Calculated properties

MS2 run on lead hafnate (space group I4/m) finished: hole mass (harmonic mean over directions) = 1.190 m_e
PET-OMat-S (machine-learned potential) run on CuPt-ordered GaAlAs2 (space group R3m) finished: shear modulus (Hill average) = 39.63 GPa, Young's modulus (Hill average) = 98.29 GPa, Poisson's ratio (Hill average) = 0.240, Vickers hardness (empirical estimate) = 5.984 GPa, longitudinal speed of sound in a polycrystal = 5.177 km/s, transverse speed of sound in a polycrystal = 3.028 km/s
DFT-LDA run on Sn6S5Se (space group Amm2), (001) biaxial strain, ε∥ = -3%, ε⊥ = 0 finished: calculated band gap = 0.00 eV
DFT (PBEsol) run on SiGeAs2O (space group P21) finished: energy of formation = -0.52 eV/atom
SevenNet-l3i5+D3(BJ) (machine-learned potential) run on BaCdOS (space group R3m), using the BaSrOS cell parameters (remark: without LO-TO splitting) finished: top optical phonon = 293 cm-1
rigid-ion Morse (force field) run on SrCaTi2O6 (space group I-42m), -1.2% biaxial strain in the (001) plane finished: energy relative to the unstrained cell = 2.753 meV/atom, mean in-plane stress, positive in tension = -3.180 GPa
r²SCAN+D3(BJ) run on W3NbS5Se3 (space group P3m1) finished: energy of formation = -0.90 eV/atom
EAM (force field) run on Mg3Cu5 intermetallic (space group C222) finished: lowest optical phonon at the zone centre (negative if imaginary) = -31.53 cm⁻¹
DFT (PBEsol) run on tin ruthenium selenide SnRuSe4 (space group Cmmm) (remark: doubtful: it includes the strain energy of another functional's geometry) finished: energy of formation = -0.05 eV/atom
PET-OMat-S (machine-learned potential) run on L10 FePd (space group P4/mmm), at 7.5 GPa (remark: without LO-TO splitting) finished: top optical phonon = 266 cm-1
rev-vdW-DF2 run on AlPN2 (space group Pmma) finished: density = 3.048 g/cm³, mean distance to the nearest neighbour = 1.742 Å, lattice constant a = 5.685 Å, lattice constant b = 3.312 Å, lattice constant c = 4.975 Å, mean distance from the P site to its 3 nearest neighbours = 1.737 Å
PBE+U run on lithium manganese fluoride Li2MnF4 (space group Cmmm), (001) biaxial strain, ε∥ = +2%, ε⊥ = 0 finished: net moment = 0.71 μB/atom
DFT (PBE) run on HZO (space group P21/m), +2.25% [001]/[010] shear strain (remark: doubtful) finished: hole mass (harmonic mean over directions) = 1.601 m_e
SevenNet-l3i5 (machine-learned potential) run on MgVPCl (space group P4/mmm), (001) in-plane biaxial strain of -0.75% (remark: doubtful: it relaxed to a cell whose proportions differ from the given one's by over 8%) finished: energy relative to the unstrained cell = 0.796 meV/atom, mean in-plane stress, positive in tension = -0.908 GPa
rigid-ion Morse (force field) run on zirconium titanate (space group I-4m2), +1% [110] uniaxial strain (remark: without LO-TO splitting) finished: top optical phonon = 932 cm-1; vs experiment: unstrained ZrTiO4 (zirconium titanate, Zr/Ti disordered, Pbcn): highest zone-centre phonon = 790 cm⁻¹ (powder, Raman spectroscopy)
MACE-MPA-0 (machine-learned potential) run on niobium molybdenum telluride NbMoTe4, sheet finished: mean in-plane Young's modulus of the sheet = 66.16 N/m